Crystal	Symmetry	Case	Theory	Remark	Average volume per atom [Å³ per atom]	expt.
orthorhombic Eu5Au2In4	#55	-	PBE+U	-	30.0	-
rhombohedral GaBP2	#160	-	DFT-PBEsol	-	15.6	-
trigonal SnSi3C4	#156	+1% biaxial strain in the (0001) plane	PET-OMat-S (machine-learned potential)	-	12.1	-
anatase-type ZrO2	-	-	DFT-PBEsol	doubtful	14.1	ZrO2 (P21/c): volume = 11.88 Å³/atom (diffraction)
orthorhombic Mn2Ti4Si2Ge3	#72	-	DFT-PBE	-	15.5	-
HfCo2	Fd-3m	-	PET-OMat-S (machine-learned potential)	-	13.5	volume = 13.68 Å³/atom (diffraction)
monoclinic InGa5Sb2As4	#6	-	DFT-PBE	-	27.0	-
CaCoO3	Pm-3m	at 12 GPa	DFT-PBEsol	-	9.6	-
Zr3TiSe8	Amm2	-	SevenNet-0 (machine-learned potential)	-	30.5	-
cubic Li2O3	#224	-	r²SCAN+D3(BJ)	-	8.5	-
monoclinic CoPtNi2	#12	-	DFT-PBE	-	12.3	-
CuI	P-3m1	-	r²SCAN+D3(BJ)	-	26.1	CuI (F-43m): volume = 29.08 Å³/atom (diffraction)
hexagonal MnFe3	#187	-	SevenNet-0 (machine-learned potential)	-	10.8	-
rhombohedral Ga4Cl7	#166	-	DFT-r2SCAN	-	27.0	-
tetragonal HfSnSe4	#88	-	DFT-PBE	-	25.3	-
ThMoB4	Cmmm	-	SevenNet-0 (machine-learned potential)	-	11.4	volume = 11.35 Å³/atom (diffraction)